Simulation summary

Within r²SCAN, monoclinic PtLa2Si2 (Cm) is found to have a magnetic moment of 0.00 μ_B/atom.
Within r²SCAN+rVV10, tetragonal CoCuBr4 (P-42c) is found to have a max. AM spin splitting of 0.39 eV, an average altermagnetic (AM) splitting of opposite-spin bands of 0.051 eV and an energy of the lowest non-altermagnetic order relative to the lowest altermagnetic order of 1.1 meV per magnetic atom.
rhombohedral Ag4RbSb2 (R-3m) was studied in r²SCAN, where its volume equals 26.2 A^3/atom.
orthorhombic Ga2CdZr4 (Cmmm) was studied in r²SCAN, where its crystal density equals 7.36 g/cc, its energy relative to competing phases equals 51 meV per atom, its cohesive energy E_c equals 4.64 eV/atom and its total DOS at the Fermi energy equals 0.53 per eV per atom.
Within r²SCAN, cubic ThSr6O8 (Fm-3m) is found to have a crystal density of 5.30 g/cc and a cohesive energy E_c of 5.78 eV/atom.
Within PBE, cubic ZnTe (zinc telluride) (P-43m) is found to have a magnetic moment of 0.00 μ_B/atom.
Within r²SCAN, rhombohedral IrBiF6 (R-3m) is found to have a magnetic moment of 0.00 μ_B/atom.
YMn2AsF4 (Pmm2) was studied in r²SCAN+U, where its largest local moment equals 3.97 Bohr magnetons, its magnetisation μ_0M equals 0.00 T, its abs((N_↑ − N_↓)/(N_↑ + N_↓)) at E_F equals 0.0 % and its E(lowest non-FM order) − E(FM) equals -71 meV per magnetic atom.
trigonal AlTlAs2O6 (P312) was studied in r²SCAN+rVV10, where its crystal density equals 5.58 g/cc.
Rb4ScCr2F12 (I41md) was studied in HSE06, where its calculated band-gap energy equals 3.84 eV.
monoclinic Bi2LiSbO6 (P21/c) was studied in HSE06, where its magnetic moment equals 0.00 μ_B/atom.
monoclinic Mn2CaF6 (C2/m) was studied in HSE06, where its calculated band-gap energy equals 5.83 eV.
cubic TlPF6Ar2 (Fm-3m) was studied in r²SCAN, where its crystal density equals 3.84 g/cc, its energy relative to competing phases equals 28 meV per atom and its cohesive energy E_c equals 3.22 eV/atom.
As measured, K3BP2 (monoclinic) has a density of 1.802 g/cm³ (single crystal, X-ray density). monoclinic K3BP2 (C2/c) was studied in r²SCAN+rVV10, where its crystal density equals 1.86 g/cc, its energy relative to competing phases equals -90 meV per atom and its cohesive energy E_c equals 3.24 eV/atom.
Within PBE, monoclinic Na2OHBr (P21/m) is found to have a calculated band-gap energy of 3.36 eV.
Within r²SCAN+rVV10, tetragonal CaCs2Br4 (I4/mmm) is found to have a crystal density of 3.68 g/cc, an energy relative to competing phases of 7 meV per atom and a cohesive energy E_c of 3.58 eV/atom.
Within r²SCAN, monoclinic Tl3CsF4 (Cm) is found to have a volume of 24.0 A^3/atom.
orthorhombic NaCsH2 (Cmce) was studied in r²SCAN, where its crystal density equals 2.65 g/cc, its energy relative to competing phases equals 30 meV per atom and its cohesive energy E_c equals 1.85 eV/atom.
D022 Ni3V was studied in PBE, where its magnetic moment equals 0.00 μ_B/atom.
orthorhombic TiGeSi (Cmcm) was studied in r²SCAN+rVV10, where its formation energy per atom equals -0.51 eV/atom.
Within HSE06, monoclinic Ga2AgTe3I (Cm) is found to have a calculated min. direct gap of 1.32 eV.
Within r²SCAN, TaNbIr2 (P4/mmm) is found to have a magnetic moment of 0.00 μ_B/atom.
monoclinic SrMnPt2C4N4 (C2/m) was studied in r²SCAN, where its crystal density equals 5.34 g/cc, its energy relative to competing phases equals 365 meV per atom, its cohesive energy E_c equals 5.61 eV/atom and its total DOS at the Fermi energy equals 0.16 per eV per atom.
Within r²SCAN, trigonal Mn2YAs2 (P-3m1) is found to have a formation energy per atom of -0.94 eV/atom.
monoclinic UMnF6 (P21/m) was studied in r²SCAN+U, where its calculated min. direct gap equals 1.97 eV.
skutterudite rhodium triphosphide was studied in PBE, where its formation energy per atom equals -0.62 eV/atom.
Within r²SCAN+rVV10, orthorhombic Li3PS4 (lithium tetrathiophosphate) (Pmn21) is found to have a volume of 19.3 A^3/atom.
rhombohedral Cu4SrP2 (R-3m) was studied in r²SCAN+rVV10, where its crystal density equals 6.21 g/cc, its cohesive energy E_c equals 4.12 eV/atom and its total DOS at the Fermi energy equals 0.234 per eV per atom.
In the lab, SnAg3 (Pmmn) shows a Young's modulus of 78.9 GPa (nanoindentation). orthorhombic SnAg3 was studied in r²SCAN, where its G equals 26 GPa and its Young modulus equals 72 GPa.
Within HSE06, tetragonal MnKF5 (P4/m) is found to have a HSE06 band gap reduction on ferromagnetic spin alignment of 0.93 eV and an E_g (HSE06, FM) of 2.94 eV.
Within r²SCAN, monoclinic ScNbO4 (scandium orthoniobate) (C2/m) is found to have a formation energy per atom of -3.34 eV/atom.
In experiments on LaCoO3 (perovskite, R-3c), the band gap is 0.8 eV (approximate value). LaCoO3 (Pnma) (no spin) was studied in r²SCAN+U, where its calculated min. direct gap equals 1.38 eV.